Computed values

With HSE12s, we obtain for a (001)-oriented film of CdHgTe2 (roughly 12 angstroms thick, using the ordered phase's crystallographic axes, outermost tellurium atoms replaced by selenium) a computed smallest direct gap of 1.349 eV.
With TM, we obtain for a 2D form of CoTeI (C2/m) (3-layer stack) a computed smallest direct gap of 0.713 eV.
Calculations on a (001)-oriented film of PbF3 (~9 Å thick, outermost F replaced by Cl) with DFT-r2SCAN yield a computed smallest direct gap of 3.025 eV.
With DFT-PBEsol, we obtain for K2SCl6 (C2/m) a computed smallest direct gap of 2.264 eV.
With HISS+SOC, we obtain for the (100) surface of Cu2InGaSe2Te2 (C2) (d_slab = 11.8 Å) a computed smallest direct gap of 1.974 eV.
Calculations on the (100) surface of TaNO (I41md) (d_slab = 7.8 Å) with DFT-HSE06 yield a computed smallest direct gap of 3.162 eV. In experiments on bulk TaNO (C2/m), the smallest direct gap is 2.59 eV (powder, optical).
With DFT (LDA), we obtain for TlGaSe2 (I4/mcm) a computed smallest direct gap of 0.331 eV.
With DFT-r2SCAN, we obtain for the (010) surface of LiMgCl2Br (P21/m) (d_slab = 7.5 Å) a computed smallest direct gap of 5.775 eV.
With DFT-HSE06, we obtain for the (100) surface of BeAg2SnS4 (I-42m) (d_slab = 13.1 Å) a computed smallest direct gap of 1.772 eV.
Calculations on CaSn2S5 (P-1) with DFT-PBEsol yield a computed smallest direct gap of 0.843 eV.
With HISS+SOC, we obtain for a sheet of Sn2PtSe6 (C2/m) (1 layer) a computed smallest direct gap of 2.061 eV.
With HISS, we obtain for CaZnAsH (R-3m) a computed smallest direct gap of 2.926 eV and a hole mass (harmonic mean over directions) of 0.236 m_e.
Calculations on the (001) surface of SrCa2Te3 (Immm) (d_slab = 13.6 Å) with DFT-HSE06 yield a computed smallest direct gap of 2.224 eV.
Calculations on Cd4HgSe5 (I-4m2) with DFT (LDA) (remark: doubtful: the gap is so narrow that the bands may be crossed or inverted) yield a computed smallest direct gap of 0.079 eV.
Calculations on a 2D form of AlPSe3 (R3) (layer number N = 1) with DFT (LDA) yield a computed smallest direct gap of 1.149 eV.
With DFT-HSE06, we obtain for the (110) surface of beta-ZnMoO4 (d_slab = 3.6 Å) a computed smallest direct gap of 4.908 eV. Experimentally, bulk ZnMoO4 (wolframite, P2/c) has a band gap of 3.22 eV.
With DFT-HSE06, we obtain for the (11-20) surface of La2LuScO6 (P3m1) (7.4 Å film) a computed smallest direct gap of 4.047 eV.
Calculations on a sheet of FePb2C6N6 (P-3) (1 layer) with rVV10 yield a computed smallest direct gap of 3.144 eV.
With HSEsol, we obtain for the (010) surface of Ag2CdGeSeTe3 (Cm) (13.3 Å film) a computed smallest direct gap of 1.057 eV.
Calculations on the (010) surface of Ag2SiTe3 (Cc) (d_slab = 6.6 Å) with MS0 yield a computed smallest direct gap of 0.449 eV.
With HSEsol+SOC, we obtain for the (100) surface of NaBGeO4 (I-4) (d_slab = 9.6 Å) a computed smallest direct gap of 3.738 eV.
With HSE12s, we obtain for CsRb4Br5 (Immm) a computed smallest direct gap of 5.443 eV.
With HSE12, we obtain for a 2D form of HfTiSe4 (C2/m) (2-layer stack) (remark: doubtful: the run may have ended in a false, metastable or unconverged electronic or spin state) a computed smallest direct gap of 1.004 eV.
With DFT-r2SCAN, we obtain for the (010) surface of SrYAgSTe2 (Cmcm) (d_slab = 14.3 Å) a computed smallest direct gap of 1.452 eV.
With HSE12s, we obtain for MgCd2S3 (Cmc21) a computed smallest direct gap of 3.007 eV.
Calculations on the (100) surface of Zn3SSeTe (Imm2) (4.0 Å film) with HSEsol yield a computed smallest direct gap of 2.787 eV.
With DFT-PBEsol, we obtain for the (100) surface of tetragonal zircon BiVO4 (I41/amd) (d_slab = 3.7 Å) a computed smallest direct gap of 3.247 eV.
With HSE12s, we obtain for the (100) surface of Li3ClI2 (Imm2) (d_slab = 8.6 Å) a computed smallest direct gap of 5.500 eV.
Calculations on the (11-20) surface of SrPb2Te3 (P-3m1) (11.5 Å film) with HISS yield a computed smallest direct gap of 1.469 eV.
With HSE12s, we obtain for the (10-11) surface of LaLuO3 (R-3) (d_slab = 9.6 Å) a computed smallest direct gap of 4.122 eV. As measured, LaLuO3 (Pnma) has an optical gap of 5.6 eV (at an unstated temperature, on a single crystal).
With HSEsol, we obtain for the (100) surface of Cs2TeCl4Br2 (I4/mmm) (d_slab = 15.1 Å) a computed smallest direct gap of 3.306 eV.
Calculations on the (010) surface of FrAsH (C2/m) (5.7 Å film) with HSEsol yield a computed smallest direct gap of 1.162 eV.